First-principles data

## monoclinic BaIn$_{2}$Te$_{2}$Se$_{2}$ (C2)
MACE-MPA-0 (machine-learned potential) results
heat of formation: -0.9 eV atom⁻¹

## trigonal SrMg$_{7}$O$_{8}$ (P3m1)
PBEsol results
heat of formation: -2.6 eV atom⁻¹

## monoclinic ZrSn$_{2}$S$_{2}$Se$_{4}$ (C2/m)
rev-vdW-DF2 results
remark: doubtful: it includes the strain energy of another functional's geometry
heat of formation: -0.7 eV atom⁻¹

## NaAgHgGeSSe3 (P1)
PBEsol results
heat of formation: -0.4 eV atom⁻¹

## tetragonal VFe$_{2}$ScN (P4/mmm)
r2SCAN results
heat of formation: -0.3 eV atom⁻¹

## monoclinic K$_{2}$Cu$_{2}$SeS (C2/m)
r2SCAN results
heat of formation: -0.8 eV atom⁻¹

## orthorhombic chromium(III) phosphide (Cmcm)
SevenNet-l3i5 (machine-learned potential) results
heat of formation: -0.4 eV atom⁻¹
experiment: CrP (Pnma): formation enthalpy -106.7 kJ/mol (298 K)

## V3Si (P4/mmm)
r2SCAN+SOC results
heat of formation: -0.4 eV atom⁻¹
experiment: V3Si (Pm-3n): formation enthalpy -186 kJ/mol

## Mg2SiO4 (Cmc21)
HSE06 results
heat of formation: -2.7 eV atom⁻¹
experiment: Mg2SiO4 (Pnma): formation enthalpy -2174 kJ/mol (298 K)

## orthorhombic GeSnS$_{2}$ (Amm2)
r2SCAN-L results
remark: doubtful: it includes the strain energy of another functional's geometry
heat of formation: -0.3 eV atom⁻¹

## orthorhombic RbKSe (Pnma)
MACE-MPA-0 (machine-learned potential) results
heat of formation: -1.1 eV atom⁻¹

## MoRh6Si (P4/mmm)
HSE06 results
heat of formation: -0.4 eV atom⁻¹

## trigonal HfNb$_{3}$Ga$_{2}$N$_{2}$ (P3m1)
optPBE-vdW results
remark: doubtful: it includes the strain energy of another functional's geometry
heat of formation: -0.8 eV atom⁻¹

## rhombohedral TiNb$_{2}$TaC$_{3}$ (R3m)
MACE-MPA-0 (machine-learned potential) results
heat of formation: -0.6 eV atom⁻¹

## tetragonal Ni$_{3}$Sn (I4/mmm)
RPA@r2SCAN results
heat of formation: -0.2 eV atom⁻¹
experiment: Ni3Sn (P63/mmc): formation enthalpy -97.3 kJ/mol (298 K)

## cubic Ti$_{2}$NbAu (Fm$\bar{3}$m)
SevenNet-0 (machine-learned potential) results
heat of formation: -0.2 eV atom⁻¹

## tetragonal VTaC$_{2}$ (P4mm)
optB88-vdW results
remark: doubtful: it includes the strain energy of another functional's geometry
heat of formation: -0.6 eV atom⁻¹

## BaCaBiH (P-6m2)
LDA results
heat of formation: -0.9 eV atom⁻¹

## tetragonal Ti$_{3}$Al$_{5}$ (P4/mmm)
PBEsol results
heat of formation: -0.3 eV atom⁻¹

## CsRb3Na4Se2Te2 (I4mm)
PET-MAD-S 1.6 (machine-learned potential) results
heat of formation: -1.3 eV atom⁻¹

## tetragonal ZrSi$_{2}$C$_{3}$ (I$\bar{4}$m2)
PBEsol results
heat of formation: 0.0 eV atom⁻¹

## Mg6ZnO7 (R-3m)
WC results
heat of formation: -2.8 eV atom⁻¹

## AsSb3Se3Te3 (Pm)
rVV10 results
heat of formation: -0.1 eV atom⁻¹

## tetragonal CsRbLi$_{2}$Se$_{2}$ (P4mm)
SevenNet-l3i5 (machine-learned potential) results
heat of formation: -1.2 eV atom⁻¹

## orthorhombic YScPdPt (Amm2)
PBEsol results
heat of formation: -1.0 eV atom⁻¹

## trigonal Pb$_{5}$SnS$_{5}$Se (P3m1)
LDA results
heat of formation: -0.7 eV atom⁻¹

## tetragonal Y$_{2}$PSb (P4/mmm)
TM results
heat of formation: -1.4 eV atom⁻¹

## tetragonal PbCu$_{2}$O$_{2}$ (I4$_{1}$/amd)
WC results
heat of formation: -0.6 eV atom⁻¹

## orthorhombic barium pyroarsenate (Imma)
HSE06 results
heat of formation: -1.8 eV atom⁻¹

## Ca2LaCu (P4mm)
r2SCAN+SOC results
heat of formation: 0.0 eV atom⁻¹

## monoclinic Tl$_{2}$PbI$_{4}$ (C2/m)
PBEsol results
heat of formation: -0.8 eV atom⁻¹

## tetragonal Pb$_{5}$SSe$_{3}$Te (I4mm)
PET-OMAD-S (machine-learned potential) results
heat of formation: -0.5 eV atom⁻¹